| crystal | symmetry | system | functional | remark | result | lab value |
|---|---|---|---|---|---|---|
| trigonal MoCdInF6 | P312 | - | HISS | - | total magnetic moment per atom 0.3 μB/atom | - |
| MnIrPtAu | Pmmm | - | OFR2 | doubtful: it includes the strain energy of another functional's geometry | formation energy per atom -0.1 eV atom⁻¹ | - |
| rhombohedral Cd4MgSe5 | R-3m | - | r2SCAN | - | formation energy per atom -0.8 eV atom⁻¹ | - |
| trigonal Sr3Ga3Ge2SbO14 | P321 | +3% equibiaxial strain in (0001) | r2SCAN | - | softest optical mode frequency at q = 0 (negative if unstable) 37.15 1/cm; ⟨ε_∞⟩ 3.229; orientationally averaged refractive index in the long-wavelength limit 1.797; birefringence Δn (n_e − n_o) -0.002 | - |
| orthorhombic PdAu5 | Cmmm | - | WC | - | DOS within ~0.2 eV of E_F 0.325 states/eV per atom | - |
| tetragonal Nb5Fe | P4/mmm | under biaxial strain of +1.6% in the (001) plane, other dimensions fixed | LDA | - | calculated E_gap 0.0 eV | - |
| Sr2NF | Fd-3m | - | HSE06 | - | electron effective mass m* 0.37 m_0 | - |
| hexagonal Zr6AuP2 | P-62m | - | PBEsol | without LO-TO splitting | highest optical phonon frequency at Γ 309 1/cm | - |
| rhombohedral KNaSn2Cl6 | R3 | - | AM05 | doubtful: it includes the strain energy of another functional's geometry | formation energy per atom -1.3 eV atom⁻¹ | - |
| monoclinic RbLiCdO2 | C2/m | - | r2SCAN | - | total (electronic + ionic) dielectric constant 9 | - |
| rhombohedral LiScSe2 | R-3m | - | PET-OMAD-S (machine-learned potential) | - | formation energy per atom -1.6 eV atom⁻¹ | - |
| orthorhombic CdP2 | - | - | PBEsol | - | cell volume per atom 23 A^3/atom | volume = 23.07 Å³/atom (diffraction) |
| orthorhombic Hf2MoN3 | Immm | - | LDA | doubtful: it includes the strain energy of another functional's geometry | formation energy per atom -1.7 eV atom⁻¹ | - |
| cubic V3Cu | Pm-3n | - | PBEsol | - | DOS within ~0.2 eV of E_F 1.616 states/eV per atom; spin polarization P close to the Fermi level 13.54 %; arithmetic mean of the Voigt and Reuss shear moduli 82.65 GPa; VRH-averaged elastic modulus E 217.8 GPa; elastic constant C11 352.1 GPa; elastic constant C12 122.2 GPa | - |
| tetragonal SrRhSn | P4/nmm | - | PBEsol | - | softest optical mode frequency at q = 0 (negative if unstable) 79.53 1/cm | - |
| trigonal Be4CdZn3S8 | P3m1 | - | r2SCAN | without LO-TO splitting | highest optical phonon frequency at Γ 639 1/cm | - |
| monoclinic NbAs2 | C2/m | -3% equibiaxial strain in (100) | HISS+SOC | - | cell volume per atom 17 A^3/atom | unstrained NbAs2 (C2/m): volume = 18.01 Å³/atom (295 K, diffraction) |
| trigonal LuZr3In2 | P-3m1 | in the unit cell of HfZr3In2 | HSEsol | - | softest optical mode frequency at q = 0 (negative if unstable) 77.41 1/cm | - |
| rhombohedral CaGeF6 | R-3 | - | PBE0 | - | calculated E_gap 9.8 eV | - |
| Cs2MoOBr5 | I4mm | - | AM05 | - | electron effective mass m* 1.42 m_0 | - |
| half-Heusler HfPdSn | - | at 1 gigapascals | r2SCANh | - | calculated E_gap 0.8 eV | - |
| Na4Be4AsP3 | I4mm | - | r2SCAN+D3(BJ)-ATM | - | electron effective mass m* 0.44 m_0 | - |
| tetragonal GeSi5C6 | P-4m2 | - | HSE06 | - | calculated E_g (direct) 2.245 eV | - |
| monoclinic BaSn2S3 | C2/c | - | PET-OMat-S (machine-learned potential) | - | arithmetic mean of the Voigt and Reuss shear moduli 8.14 GPa; VRH-averaged elastic modulus E 21.38 GPa; Hill-averaged Poisson ratio 0.313; speed of sound (longitudinal, polycrystalline) 2.776 km s⁻¹; isotropic aggregate V_S 1.449 km s⁻¹; Debye temperature from elastic wave velocities 149.6 K | - |
| cubic LiZnP | F-43m | under biaxial strain of -3% in the (111) plane, other dimensions fixed | PBEsol | - | total energy per atom referenced to zero strain 18.58 meV atom⁻¹; mean in-plane stress σ_∥ (positive = tensile) -6.427 GPa | - |
| trigonal MgCd4ZnTe6 | P3m1 | - | r2SCAN | without LO-TO splitting | highest optical phonon frequency at Γ 268 1/cm | - |
| hexagonal CsCl | P6_3/mmc | - | HSE06 | - | softest optical mode frequency at q = 0 (negative if unstable) 36.38 1/cm | - |
| tetragonal Ti2Rh | I4/mmm | - | MS-B86bl | - | DOS within ~0.2 eV of E_F 0.435 states/eV per atom; average v_F 4.250 10⁵ m/s | - |
| orthorhombic SrNi2Si | Pmmn | - | PBEsol | without LO-TO splitting | highest optical phonon frequency at Γ 403 1/cm | - |
| rhombohedral Rb4PbP2 | R-3m | - | PBEsol+D3 | - | formation energy per atom -0.1 eV atom⁻¹ | - |
| tetragonal Ca2RuN2 | I4/mmm | - | PBEsol | - | DOS within ~0.2 eV of E_F 0.562 states/eV per atom; free-carrier plasma energy averaged over all directions 3.140 eV; in-plane Drude plasma frequency 3.138 eV; intraband plasma frequency ω_p (E ∥ c) 3.144 eV; directionally averaged resistivity–mean free path product 17.39 10⁻¹⁶ Ω m²; basal-plane ρλ 18.52 10⁻¹⁶ Ω m² | - |
| tetragonal HfSnO4 | I4_1/amd | - | r2SCAN+D3(BJ)-ATM | - | formation energy per atom -2.6 eV atom⁻¹ | - |